Computed values

rVV10 gives tetragonal Fe₃Pd₄Ni [I4/mmm, No. 139] an average volume per atom of 14.0 Å³/atom.

r²SCAN predicts that LaScAl2O6 [P4/mmm] (2 + 2 superlattice) has a formation enthalpy of -3.44 eV per atom.

HSE06+D3(BJ) predicts that rhombohedral NbMoS₄ [R3m, No. 160] (2 + 2 superlattice) has a formation enthalpy of -1.15 eV per atom.

GGA-PBEsol gives rhombohedral CoPdMn₂ [R3̄m, No. 166] a near-Fermi-level density of states (DOS, window half-width ≈ 0.4 eV) of 1.224 states/eV per atom, a spin polarization P close to the Fermi level of 18.53 %, a maximum zone-centre phonon frequency ω_max of the modelled cell of 273.2 cm-1 and a maximum site-projected spin moment of 2.984 μ_B.

GGA-PBEsol predicts that monoclinic CaCuAuSn₂ [P2/m, No. 10] (1 + 1 superlattice) has an average volume per atom of 22.4 Å³/atom.

r²SCAN predicts that chalcopyrite copper aluminum ditelluride has an average volume per atom of 27.4 Å³/atom.

r²SCAN predicts that CeSeCl [P4/nmm] has an average volume per atom of 24.7 Å³/atom.

GGA-PBEsol gives tetragonal CrRh₃Zn₂ [P4/mmm, No. 123] (remark: doubtful) a near-Fermi-level density of states (DOS, window half-width ≈ 0.4 eV) of 0.788 states/eV per atom.

WC predicts that rhombohedral Zr₃Ta₃Ir₂ [R32, No. 155] (remark: doubtful: it includes the strain energy of another functional's geometry) has a formation enthalpy of -0.41 eV per atom.

PET-OMat-S (machine-learned potential) predicts that tetragonal YGe₂ [I4₁/amd, No. 141] has a formation enthalpy of -0.53 eV per atom.

GGA-PBEsol gives TiCo2AsP [P-3m1] (2 + 2 superlattice) an average volume per atom of 13.4 Å³/atom.

PET-MAD-S 1.6+D3(BJ) (machine-learned potential) gives hexagonal Rb₂Zn₂AsP [P6̄m2, No. 187] (1 + 1 superlattice) a formation enthalpy of -0.57 eV per atom.

HSE06 predicts that orthorhombic TiRhCu₂Ni₂ [Imm2, No. 44] (1 + 1 superlattice) has a Debye temperature (elastic) of 419.3 K.

LDA gives a sheet of SiS2 (two layers, parallel, S over a deeper S) an E_vac − E_CBM of 5.28 eV.

MS-B86bl gives rhombohedral Hf₂GaB [R3m, No. 160] (remark: doubtful: it includes the strain energy of another functional's geometry) a formation enthalpy of -0.42 eV per atom.

WC predicts that tetragonal TaPt₂Ni [I4/mmm, No. 139] has an average volume per atom of 14.4 Å³/atom.

GGA-PBEsol predicts that tetragonal In₂BPBi₂ [I4̄m2, No. 119] has an average volume per atom of 27.3 Å³/atom.

r²SCAN gives Ti2SeS [P-3m1] (2 + 2 superlattice) a calculated band gap Eg of 0.00 eV.

WC predicts that tetragonal NiIn₂ [I4/mcm, No. 140] has a near-Fermi-level density of states (DOS, window half-width ≈ 0.4 eV) of 0.478 states/eV per atom.

SevenNet-l3i5 (machine-learned potential) gives orthorhombic Ta₅Mn [Cmmm, No. 65] an average volume per atom of 17.2 Å³/atom.

GGA-PBEsol predicts that MnRh [Pm-3m] has a magnetic moment of 2.02 μB/atom.

GGA-PBEsol predicts that monoclinic IrPtCu [C2/m, No. 12] has an average nearest-neighbor distance around Ir (CN = 12) of 2.684 Å.

HSE06 gives hexagonal Fr₂ZnCdAs₂ [P6̄m2, No. 187] (1 + 1 superlattice) an elastic stiffness coefficient c44 of 10.72 GPa, a VRH Poisson's ratio of 0.252, a polycrystalline longitudinal sound velocity of 2.839 km s⁻¹, a polycrystalline transverse sound velocity of 1.635 km s⁻¹ and a Debye temperature (elastic) of 165.9 K.

In the lab, NbTe2 (C2/m) shows a volume of 26.20 Å³/atom (diffraction). r2SCAN+D3(BJ) gives hexagonal NbTe₂ (niobium ditelluride) [P6̄m2, No. 187] an average volume per atom of 26.6 Å³/atom.